Calculated properties

formula  symmetry  expt.  method  V/N [Å3/atom]
In2O3  C2/m  In2O3 (R-3c): volume 12.61 Å³/atom (diffraction)  DFT (r2SCAN)  13
Hf3ZrO  Pm-3m  -  DFT-PBEsol  18